DFT results

When the Vac_Ta⁰ defect in MgTa₂N₄ (space group Cmcm, no. 63) (42-atom cell, from the pure elements) is calculated with DFT (r2SCAN) (remark: doubtful), the defect formation energy is 12.03 eV.

When a neutral F vacancy in CsNa2H2F (space group Immm) (30-atom cell, from the pure elements) is calculated with SevenNet-0 (machine-learned potential) (remark: doubtful: it relaxed to a cell whose proportions differ from the given one's by over 8%), the defect formation energy is 5.00 eV.

When SnSi₁₀C (space group Pm, no. 6) is calculated with MS1, the calculated gap between filled and empty levels is 0.000 eV.

We ran DFT (PBEsol) on the Sn_Ag⁰ defect in MgAg₂Sn (space group P4/mmm, no. 123) (32-atom cell, from the pure elements) and found that its defect formation energy is 0.62 eV.

When Hf₂Co₃Si₄ (space group P2₁/c, no. 14) is calculated with DFT (PBEsol) (remark: without LO-TO splitting), the top optical phonon is 456 cm⁻¹.

We ran hybrid DFT (HSE06) on ZnIn₂Se₂S₂ (space group Cmm2, no. 35) and found that its mean electron mass is 0.18 electron masses.

We ran DFT (r2SCAN) on a (100) film of TiPt5 (about 10 Å thick) and found that its density of states within about 0.2 eV of the Fermi level is 0.740 states/eV per atom.

When ZrTi₂In₅(100) (space group I4/mmm, no. 139) (10.6 Å film) is calculated with HSEsol (remark: doubtful: it includes the strain energy of another functional's geometry), the surface energy is 1.49 J/m².

We ran r²SCAN+rVV10 on CrAlF₆(11-20) (space group R-3, no. 148) (9.9 Å film) and found that its electron affinity is 6.29 eV.

When the (010) surface of BiTaO4 (space group Cm) (7.9 Å film) is calculated with HISS, the electron affinity is 2.92 eV.

We ran r²SCAN+SOC on Pt₃AgCu₈ (space group Pmmm, no. 47) and found that its density of states within about 0.4 eV of the Fermi level is 0.434 states/eV per atom.

We ran hybrid DFT (HSE06) on TaV₂Co₅ (space group Cmmm, no. 65) and found that its calculated band gap is 0.00 eV.

In the lab, bulk IrSb2 (P21/c) shows a band gap of 0.98 eV (polycrystal, from high-temperature transport measurements). When IrSb₂(001) (space group P2₁/c, no. 14) (12.2 Å film) is calculated with hybrid DFT (HSE06), the calculated band gap is 0.00 eV.

When a neutral vanadium-on-niobium antisite defect (site 4 of 4) in NbVCo₂Ge₂ (space group Pm, no. 6) (48-atom cell) is calculated with hybrid DFT (HSE06), the calculated widest gap near the Fermi level is 1.515 eV and the calculated gap between filled and empty levels is 1.515 eV.

When UMoC₂(001) (space group Pnma, no. 62) (5.5 Å film) is calculated with LDA+SOC, the density of states within about 0.2 eV of the Fermi level is 1.474 states/eV per atom.

We ran SevenNet-l3i5 (machine-learned potential) on the Nᵢ⁰ defect in Ta₄W₃Ru (space group Pmmm, no. 47) (32-atom cell, from the pure elements) and found that its defect formation energy is -0.66 eV.